Computed values

Task: estimate the HSE result for Sr$_2$IrCoSi$_2$ (space group P$\bar{4}$m2, tetragonal).
Answer: theoretical VBM–CBM gap 0.0 eV

Task: estimate the PBEsol+DMFT result for Nb$_6$AlAu (space group Pm$\bar{3}$, cubic).
Answer: theoretical VBM–CBM gap 0.0 eV

Task: estimate the TPSS result for Cs$_2$MoF$_6$ (space group P$\bar{3}$m1, trigonal).
Answer: theoretical VBM–CBM gap 0.4 eV

Q: What does GFN1-xTB (tight binding) give for WTiS2Se2 (space group P-6m2) (+2.4% biaxial strain in the (0001) plane) (remark: doubtful: it relaxed to a cell whose proportions differ from the given one's by over 8%)?
A: The theoretical VBM–CBM gap is 0.0 eV.

Task: estimate the DFT-LDA result for tetragonal PdF$_2$ (relaxed from the Pnnm structure).
Answer: theoretical VBM–CBM gap 0.0 eV

Task: estimate the evGW0@r²SCAN result for K$_2$TeBrCl$_5$ (space group I4mm, tetragonal) (+1.2% strain applied along the [100] axis).
Answer: theoretical VBM–CBM gap 4.1 eV

Task: estimate the rev-vdW-DF2 result for ordered TiS$_{0.8}$Se$_{1.2}$ (space group Cm, monoclinic) (Cm site ordering, fraction of unlike pairs = 47%).
Answer: theoretical VBM–CBM gap 0.0 eV

Task: estimate the GGA-PBEsol result for HfRu$_3$C (space group Pm$\bar{3}$m, cubic) ((110)-plane biaxial strain: +1.6%).
Answer: theoretical VBM–CBM gap 0.0 eV

Q: What does GW (G₀W₀@r²SCAN) give for MoClI$_3$ (space group P6$_3$mc, hexagonal) (lattice fixed to that of HfClI$_3$)?
A: The theoretical VBM–CBM gap is 2.8 eV.

Q: What does HSE give for CoRh3Sb4P4 (space group P1)?
A: The theoretical VBM–CBM gap is 0.6 eV.

Q: What does HSE06+D3(BJ) give for NbMo$_2$S$_3$Se$_3$ (space group P3m1, trigonal) (-0.5% strain applied along the [1$\bar{1}$00] axis)?
A: The theoretical VBM–CBM gap is 0.0 eV.

Task: estimate the TASK result for Cs$_4$Ag$_2$AsSb (space group Amm2, orthorhombic).
Answer: theoretical VBM–CBM gap 2.0 eV

Q: What does PBEsol+DMFT give for HfTiN (space group P4/nmm)?
A: The theoretical VBM–CBM gap is 0.0 eV.

Task: estimate the GGA-PBEsol result for Cd3BeS3Se (space group P4/mmm).
Answer: theoretical VBM–CBM gap 0.0 eV

Q: What does HSE give for SnTaMoS$_6$ (space group P3m1, trigonal)?
A: The theoretical VBM–CBM gap is 0.0 eV.

Task: estimate the r²SCAN result for SrPbH$_6$ (space group R$\bar{3}$, rhombohedral).
Answer: theoretical VBM–CBM gap 0.0 eV

Task: estimate the DD-r²SCANH result for CsAuS$_2$ (space group Cmcm, orthorhombic).
Answer: theoretical VBM–CBM gap 2.8 eV

When Cu2CdGeS4 (Pmn21) is measured, the band gap is 2.0 eV (wurtz-stannite, 300 K, average or recommended value).
Task: estimate the HSE result for wurtzite-stannite Cu$_2$CdGeS$_4$ (space group Pmn2$_1$, orthorhombic).
Answer: theoretical VBM–CBM gap 1.8 eV

In the lab, GaP (P63mc) shows a band gap of 2.19 eV (nanostructure, film, 10 K, photoluminescence excitation).
Q: What does PBEsol+D3 give for wurtzite GaP (space group P6$_3$mc, hexagonal) ([1$\bar{1}$00], [11$\bar{2}$0] shear strain component = +2.25%)?
A: The theoretical VBM–CBM gap is 1.2 eV.

Q: What does PBEsol+DMFT give for CaVI$_4$ (space group P2/m, monoclinic)?
A: The theoretical VBM–CBM gap is 2.3 eV.

Task: estimate the GGA-PBEsol result for Ba$_3$NiO$_4$ (space group R$\bar{3}$c, rhombohedral) (+2% strain applied along the [0001] axis).
Answer: theoretical VBM–CBM gap 0.6 eV

When unstrained ZrSe3 (ZrSe3 type, P21/m) is measured, the optical gap is 1.25 eV.
Q: What does HSE06+D3 give for ZrSe$_3$ (space group P2$_1$/m, monoclinic) ([010], [100] shear strain component = +0.75%)?
A: The theoretical VBM–CBM gap is 1.1 eV.

Task: estimate the r²SCAN result for Cd$_3$Be$_3$Se$_2$Te$_4$ (space group Cm, monoclinic).
Answer: theoretical VBM–CBM gap 1.8 eV

In the lab, unstrained SiC (6H, P63mc) shows a band gap of 2.86 eV (298 K, indirect).
Q: What does HSE give for 87R-SiC ((11$\bar{2}$0)-plane biaxial strain: +1.2%)?
A: The theoretical VBM–CBM gap is 2.8 eV.